MnTi3Cl8 (P-3m1, No. 164) was studied in r²SCAN+U+rVV10, where its energy of formation equals -1.8 eV/atom.

Within r²SCAN+rVV10, LiInSb4 (F222, No. 22) is found to have an energy of formation of -0.2 eV/atom.

TiMoTeSeS2 (P-3m1) was studied in rev-vdW-DF2, where its energy of formation equals -0.9 eV/atom.

Within r2SCAN, BaGaAlO4 (P63) is found to have an energy of formation of -2.9 eV/atom.

ReOs3B4 (P-6m2, No. 187) was studied in r2SCAN, where its energy of formation equals -0.3 eV/atom.

Within r²SCAN+rVV10, MoPt3Sb12 (R-3) is found to have an energy of formation of -0.2 eV/atom.

ζ-Ta4C3 was studied in r2SCAN, where its energy of formation equals -0.7 eV/atom.

Within HSE06, Ba2BiO2(AsO4) (Cmc2_1, No. 36) is found to have an energy of formation of -2.1 eV/atom.

ordered Ga0.2Al0.8As (I-4, No. 82) was studied in r²SCAN+rVV10, where its energy of formation equals -0.6 eV/atom.

SrTa2V2O11 (Cc, No. 9) was studied in r2SCAN, where its energy of formation equals -3.0 eV/atom.

Within r2SCAN, WMoN (Pbcm) is found to have an energy of formation of -0.3 eV/atom.

ordered PbAs0.25P0.75 (R-3, No. 148) was studied in r²SCAN+rVV10, where its energy of formation equals 0.0 eV/atom.

Li5Sr2Mg2O2F9 (Cmcm) was studied in r2SCAN, where its energy of formation equals -3.4 eV/atom.

Within r2SCAN, Lu2ZrN3 (I4/mmm) is found to have an energy of formation of -2.0 eV/atom.

Within r²SCAN+U, α-CuMoO4 (P-1, No. 2) is found to have an energy of formation of -1.5 eV/atom.

Within r2SCAN, AuTaO3 (C2/m, No. 12) is found to have an energy of formation of -2.1 eV/atom.

Hf5N4 (I4/m, No. 87) was studied in r2SCAN, where its energy of formation equals -1.7 eV/atom.

Ge2SeS (R3m) was studied in rev-vdW-DF2, where its energy of formation equals -0.3 eV/atom.

Cs4CdTe3 (P2_13, No. 198) was studied in r²SCAN+rVV10, where its energy of formation equals -1.1 eV/atom.

SbOCl (I4_1/a, No. 88) was studied in r²SCAN+rVV10, where its energy of formation equals -1.2 eV/atom. In the lab, SbOCl (P21/c) shows a formation enthalpy of -374 kJ/mol.

Within r²SCAN+rVV10, PbSiF6 (R-3m, No. 166) is found to have an energy of formation of -3.2 eV/atom.

Within r2SCAN, GaSiCN (I2_12_12_1, No. 24) is found to have an energy of formation of -0.5 eV/atom.

Hf19N18 (R-3) was studied in r2SCAN, where its energy of formation equals -1.8 eV/atom.

Within vdW-DF-cx, Re4PS8Br2 (P-1, No. 2) is found to have an energy of formation of -0.6 eV/atom.